Calculated properties

NiS (space group P6<sub>3</sub>/mmc), cell parameters taken from NiSe | r2SCAN+rVV10 | theoretical energy band gap: 0.00 eV; vs experimental value: unstrained NiS (hexagonal NiAs-type, low-temperature phase, P63/mmc): band gap 0.15 eV (single crystal, optical reflectivity)
Co<sub>2</sub>Ru (space group I4/mcm) | r²SCAN | theoretical energy band gap: 0.00 eV